crystal; symmetry; system; theory; remark; result; experiment
AlB2-type zirconium diboride; -; (10-11) face; r²SCAN; on (10−11), O next to Zr, H to B and Zr; "barrier to splitting adsorbed H2O in r2SCAN 0.36 eV; energy of H2O's fragments side by side in r2SCAN -1.92 eV; transition-state energy for splitting H2O in r2SCAN -0.487 eV"; -
barium scandium oxide Ba5Sc6O14; Cmc21; (112) face; r²SCAN; perhaps lowered by a distortion; surface energy 0.9 J/m2; -
lanthanum borogermanate; P31; -; r²SCAN; -; "density 5.14 g/cm³; energy above competing phases 3 meV/atom; cohesive energy 6.27 eV/atom"; -
Ni7GeAs2; I4/mmm; -; r²SCAN; -; "density 8.54 g/cm³; energy above competing phases 22 meV/atom; cohesive energy 4.44 eV/atom; states at Fermi level 0.39 per eV per atom"; -
palladium platinum tantalum fluoride Pd8Pt7TaF48; P-1; -; r2SCAN0; -; formation energy -1.8 eV/atom; -
Al2SbAs; P-4m2; -; DD-RSH-CAM with spin-orbit coupling; -; calculated band gap 1.2 eV; -
Sb2TeS5; Cmcm; -; r2SCAN+D4; -; formation energy -0.1 eV/atom; -
copper mercury aluminum telluride CuHg2AlTe4; Pmn21; (010) face, slab: large; the study of adsorption in HSE06 (starting from r2SCAN's structures); -; adsorption energy of CO by HSE06 -0.02 eV; -
indium molybdenum oxide In2MoO6; P321; -; r2SCAN+rVV10; -; formation energy -2.0 eV/atom; -
Ti8GeO3(CO3)15; P1; -; DD-r2SCANH with spin-orbit coupling; -; calculated band gap 4.9 eV; -
K2SO3; P-3m1; -; DD-RSH-CAM; -; calculated band gap 9.0 eV; -
bismuth magnesium niobium oxide BiMg32Nb15O72; P3; -; r²SCAN; -; calculated band gap 3.1 eV; -
barium dysprosium oxide Ba3Dy2O6; I4/mmm; (100) face; r²SCAN; -; surface energy 0.8 J/m2; -
Cd-In-Bi compound Cd2InBi5; Cm; (20-1) face; RPBE; relaxed again to a volume 9% larger than its try's; "adsorption energy of COOH by RPBE 0.27 eV; adsorption energy of CO less that of COOH by RPBE -0.28 eV"; -
cesium hexafluorohafnate; P-3m1; -; r2SCAN+rVV10; -; volume 19 Å³/atom; volume = 19.65 Å³/atom (diffraction)
yttrium vanadium oxide YV3O9; C2/c; -; HSE06; -; calculated band gap 4.3 eV; -
barium vanadium oxide BaV10O15; Cmce; -; r2SCAN+U; -; "shear modulus 91 GPa; Young's modulus 233 GPa"; -
As2TeS6; C2/m; (401) surface; r2SCAN+D4; -; work function 5.0 eV; -
Ba-Mg compound Ba2Mg17; R-3m; -; r²SCAN; -; formation energy -0.1 eV/atom; -
gadolinium bismuth tantalum oxide Gd3BiTa12O36; Cm; -; r²SCAN; the magnetic order is undecided; "largest atomic moment 6.89 μB; magnetisation 0.12 T; lead of parallel spins over the best other order 0.0 meV per magnetic atom"; -
half-Heusler HfCoBi; F-43m; (110) face; r²SCAN; -; adsorption energy of O by r2SCAN -2.412 eV; -
LiNi3AlO5; C2/m; (151) surface; the study of adsorption in HSE06+D4 (starting from r2SCAN's structures); -; adsorption energy of H by HSE06+D4 0.92 eV; -
cubic BTO; Pm-3m; (211) face; r²SCAN; -; ionization energy 6.2 eV; -
Pt-Ag compound PtAg2; P-3m1; -; r²SCAN; -; "shear modulus 49 GPa; Young's modulus 134 GPa"; -
Sc3SiTe2; R-3m; -; r²SCAN; -; "mean surface energy of the equilibrium shape 0.81 J/m²; share of the equilibrium shape on its main form of face 48 %; flatness of the equilibrium shape 1.04; elongation of the equilibrium shape 1; sphericity of the equilibrium shape 0.91; formation energy of a 5 nm particle -1.030 eV per atom"; -
RhV2S4; C2/m; -; r2SCAN+rVV10; -; "density 5.00 g/cm³; energy above competing phases 40 meV/atom; cohesive energy 5.05 eV/atom; states at Fermi level 0.47 per eV per atom"; -
calcium bismuth vanadium oxide CaBi6V4O20; P-1; (010) face; r2SCAN+U; -; adsorption energy of H on an anion -0.30 eV; -
tetraphosphorus heptoxide; P21/c; (110) face; r2SCAN+rVV10; -; ionization energy 6.9 eV; -
Ni-Os compound Ni4Os3; I4/mmm; -; r²SCAN; the magnetic order is undecided; "largest atomic moment 0.37 μB; magnetisation 0.00 T; size of the spin polarisation at Fermi level 0.00 %; lead of parallel spins over the best other order -1 meV per magnetic atom"; -
titanium tantalum carbide TiTaC2; R-3m; -; r2SCAN+rVV10; -; volume 11 Å³/atom; -
corundum (aluminum oxide); -; oxygen self-interstitial; r²SCAN; -; "binding energy of one added O atom -3.89 eV; volume that one added O atom takes up 7.7 Å³; change of the cell's net moment with one O atom added 0.00 μB"; -
zirconium tin oxide ZrSn2O6; P-31m; -; HSE06; -; calculated band gap 5.0 eV; -